Computed values

We ran r²SCAN+rVV10 on NiHgSe2 (C2/m, monoclinic) and found that its heat of formation is -0.28 eV atom⁻¹.
When AlSiCN (P3m1, trigonal) is calculated with diffusion Monte Carlo on cohesion (with LDA's fixed nodes, against r²SCAN), the change in cohesive energy on going from DFT to diffusion QMC is 0.02 eV atom⁻¹.
When Mg2BaP2 (P-3m1, trigonal) is calculated with diffusion Monte Carlo on cohesion (with LDA's fixed nodes, against r²SCAN), the change in cohesive energy on going from DFT to diffusion QMC is -0.13 eV atom⁻¹.
We ran r2SCAN on orthorhombic perovskite calcium iridate and found that its G is 71.5 GPa and its elastic modulus (E) is 191 GPa.
We ran HSEsol on CaCs2Se2 (Ibam, orthorhombic) and found that its calculated energy band gap is 3.06 eV.
When Cr5S8 (C2/m, monoclinic) is calculated with r2SCAN, the mean atomic volume is 17.4 Å3/atom.
When MnTiN (P4/nmm) is calculated with r2SCAN, the mass per unit volume is 5.75 g/cm³, the energy above the convex hull of competing phases is 35 meV atom⁻¹, the cohesive energy per atom is 5.49 eV atom⁻¹ and the total DOS at the Fermi energy is 0.43 per eV per atom.
We ran HSE06 on magnesium silicide (Fm-3m, cubic) and found that its calculated Eg^dir is 2.54 eV. Measurements on it find a smallest direct gap of 2.17 eV (roughly, at 77 K, by reflectivity).